Computed values

Experiment gives NaMnGe2O6 (C2/c) an ordered moment of 1.92 μB (for Mn, 3 K, neutron powder diffraction). According to r²SCAN+U, NaMnGe2O6 (C2/c) has a maximum magnetic moment on an individual atom of 3.36 μ_B, a net magnetization of 0.40 T and a lowest energy among non-FM spin configurations, referenced to FM of 2 meV per magnetic atom.

At the DFT (r2SCAN) level, NbFe3Ni12 (P4/mmm) (remark: the magnetic order is undecided) shows a maximum magnetic moment on an individual atom of 3.26 μ_B, a net magnetization of 0.00 T, a Fermi-level spin polarization magnitude of 0.00 % and a lowest energy among non-FM spin configurations, referenced to FM of -1 meV per magnetic atom.

At the hybrid DFT (HSE06) level, Li3FeAl2O6 (C2/m) (remark: the magnetic order is undecided) shows a maximum magnetic moment on an individual atom of 4.02 μ_B, a net magnetization of 0.00 T and a lowest energy among non-FM spin configurations, referenced to FM of 0.0 meV per magnetic atom.

At the DFT (r2SCAN) level, G-phase Mn6Ni16Si7 shows a maximum magnetic moment on an individual atom of 3.91 μ_B, a net magnetization of 0.00 T, a Fermi-level spin polarization magnitude of 0.00 % and a lowest energy among non-FM spin configurations, referenced to FM of -36 meV per magnetic atom.

According to DFT (r2SCAN), Cr8O21 (P-1) has a maximum magnetic moment on an individual atom of 2.17 μ_B, a net magnetization of 0.00 T and a lowest energy among non-FM spin configurations, referenced to FM of -30 meV per magnetic atom.

At the r²SCAN+rVV10 level, Gd2SnSe5 (Pbam) (remark: the magnetic order is undecided) shows a maximum magnetic moment on an individual atom of 7.01 μ_B, a net magnetization of 0.00 T and a lowest energy among non-FM spin configurations, referenced to FM of -5 meV per magnetic atom.

According to r²SCAN+rVV10, Rb2CuBr5 (P4/mmm) has a maximum magnetic moment on an individual atom of 0.29 μ_B, a net magnetization of 0.00 T and a lowest energy among non-FM spin configurations, referenced to FM of -9 meV per magnetic atom.

According to DFT (r2SCAN), LaMoO4 (C2/c) has a maximum magnetic moment on an individual atom of 0.44 μ_B, a net magnetization of 0.00 T and a lowest energy among non-FM spin configurations, referenced to FM of -2 meV per magnetic atom.

According to r²SCAN+U, Li11FeW7O28 (Cm) has a maximum magnetic moment on an individual atom of 3.98 μ_B, a net magnetization of 0.00 T and a lowest energy among non-FM spin configurations, referenced to FM of -2 meV per magnetic atom.

At the r²SCAN+rVV10 level, BaLaSmCuO5 (Cmmm) (remark: 4f moments left out; the magnetic order is undecided) shows a maximum magnetic moment on an individual atom of 0.61 μ_B, a net magnetization of 0.09 T and a lowest energy among non-FM spin configurations, referenced to FM of 0.0 meV per magnetic atom.

According to r²SCAN+U, CaMgFe2Ti4O12 (Immm) (remark: the magnetic order is undecided) has a maximum magnetic moment on an individual atom of 3.41 μ_B, a net magnetization of 0.45 T and a lowest energy among non-FM spin configurations, referenced to FM of 0.0 meV per magnetic atom.

At the r²SCAN+U level, double perovskite Sr2FeSbO6 (P21/c) shows a maximum magnetic moment on an individual atom of 4.01 μ_B, a net magnetization of 0.00 T and a lowest energy among non-FM spin configurations, referenced to FM of -42 meV per magnetic atom.

At the DFT (r2SCAN) level, CsCo3O6 (C2/m) shows a maximum magnetic moment on an individual atom of 0.89 μ_B, a net magnetization of 0.00 T and a lowest energy among non-FM spin configurations, referenced to FM of -30 meV per magnetic atom.

At the r²SCAN+U level, CeNiTeO6 (P42nm) shows a maximum magnetic moment on an individual atom of 1.73 μ_B, a net magnetization of 0.00 T and a lowest energy among non-FM spin configurations, referenced to FM of -3 meV per magnetic atom.

In the lab, Fe2MnSi (Fm-3m) shows a saturation moment per atom of 0.44 μB (L2_1). At the DFT (r2SCAN) level, Fe2MnSi (Fm-3m) shows a maximum magnetic moment on an individual atom of 2.75 μ_B, a net magnetization of 0.00 T, a Fermi-level spin polarization magnitude of 0.00 % and a lowest energy among non-FM spin configurations, referenced to FM of -49 meV per magnetic atom.

At the DFT (r2SCAN) level, Y2MgN (P63/mmc) (remark: the magnetic order is undecided) shows a maximum magnetic moment on an individual atom of 0.12 μ_B, a net magnetization of 0.13 T and a Fermi-level spin polarization magnitude of 8 %.

According to DFT (r2SCAN), Ru2O5 (C2/c) has a maximum magnetic moment on an individual atom of 0.96 μ_B, a net magnetization of 0.00 T, a Fermi-level spin polarization magnitude of 0.00 % and a lowest energy among non-FM spin configurations, referenced to FM of -105 meV per magnetic atom.

At the DFT (r2SCAN) level, Mg2In3CrS8 (R-3m) shows a maximum magnetic moment on an individual atom of 2.82 μ_B, a net magnetization of 0.00 T and a lowest energy among non-FM spin configurations, referenced to FM of -5 meV per magnetic atom.

According to DFT (r2SCAN), Sc2N (I41/amd) has a maximum magnetic moment on an individual atom of 0.15 μ_B, a net magnetization of 0.18 T, a Fermi-level spin polarization magnitude of 6 % and a lowest energy among non-FM spin configurations, referenced to FM of 11 meV per magnetic atom.

According to DFT (r2SCAN), Mg4MnB10 (P6/mmm) (remark: the magnetic order is undecided) has a maximum magnetic moment on an individual atom of 3.12 μ_B, a net magnetization of 0.00 T, a Fermi-level spin polarization magnitude of 0.00 % and a lowest energy among non-FM spin configurations, referenced to FM of -3 meV per magnetic atom.

According to DFT (r2SCAN), Mn2FeGe (F-43m) has a maximum magnetic moment on an individual atom of 3.26 μ_B, a net magnetization of 0.00 T, a Fermi-level spin polarization magnitude of 0.00 % and a lowest energy among non-FM spin configurations, referenced to FM of -149 meV per magnetic atom.

According to DFT (r2SCAN), FeGaAl (I4mm) has a maximum magnetic moment on an individual atom of 1.36 μ_B, a net magnetization of 0.00 T, a Fermi-level spin polarization magnitude of 0.00 % and a lowest energy among non-FM spin configurations, referenced to FM of -140 meV per magnetic atom.

At the DFT (r2SCAN) level, double perovskite barium ytterbium niobate (remark: the magnetic order is undecided) shows a maximum magnetic moment on an individual atom of 0.94 μ_B, a net magnetization of 0.08 T and a lowest energy among non-FM spin configurations, referenced to FM of 0.0 meV per magnetic atom.

At the DFT (r2SCAN) level, SmMn6Ge6 (P6/mmm) (remark: 4f moments left out) shows a maximum magnetic moment on an individual atom of 2.48 μ_B, a net magnetization of 0.00 T, a Fermi-level spin polarization magnitude of 0.00 % and a lowest energy among non-FM spin configurations, referenced to FM of -16 meV per magnetic atom.

At the DFT (r2SCAN) level, AgSnF6 (P-1) shows a maximum magnetic moment on an individual atom of 0.62 μ_B, a net magnetization of 0.00 T and a lowest energy among non-FM spin configurations, referenced to FM of -2 meV per magnetic atom.

At the DFT (r2SCAN) level, Fe3Co4Ga (R-3m) shows a maximum magnetic moment on an individual atom of 3.06 μ_B, a net magnetization of 1.91 T, a Fermi-level spin polarization magnitude of 100 % and a lowest energy among non-FM spin configurations, referenced to FM of 85 meV per magnetic atom.

At the r²SCAN+U level, Sr3ScCrO6 (R-3c) shows a maximum magnetic moment on an individual atom of 2.39 μ_B, a net magnetization of 0.00 T and a lowest energy among non-FM spin configurations, referenced to FM of -7 meV per magnetic atom.

At the DFT (r2SCAN) level, RuCu2Zn5 (I4/mmm) shows a maximum magnetic moment on an individual atom of 0.68 μ_B, a net magnetization of 0.09 T, a Fermi-level spin polarization magnitude of 15 % and a lowest energy among non-FM spin configurations, referenced to FM of 10 meV per magnetic atom.

In experiments on Mn4Ir7Ge6 (Im-3m), the ordered moment is 4.11 μB (for Mn, 10 K, neutron powder diffraction). According to DFT (r2SCAN), Mn4Ir7Ge6 (Im-3m) (remark: the magnetic order is undecided) has a maximum magnetic moment on an individual atom of 4.19 μ_B, a net magnetization of 0.83 T, a Fermi-level spin polarization magnitude of 34 % and a lowest energy among non-FM spin configurations, referenced to FM of 1 meV per magnetic atom.

At the DFT (r2SCAN) level, Lu3MgC (Pm-3m) shows a maximum magnetic moment on an individual atom of 0.19 μ_B, a net magnetization of 0.10 T and a Fermi-level spin polarization magnitude of 35 %.

According to DFT (r2SCAN), Laves phase Ti2Ni3Si has a maximum magnetic moment on an individual atom of 0.57 μ_B, a net magnetization of 0.26 T, a Fermi-level spin polarization magnitude of 42 % and a lowest energy among non-FM spin configurations, referenced to FM of 5 meV per magnetic atom.

At the r²SCAN+U level, AgMnO2 (C2/m) shows a maximum magnetic moment on an individual atom of 3.35 μ_B, a net magnetization of 0.00 T and a lowest energy among non-FM spin configurations, referenced to FM of -31 meV per magnetic atom.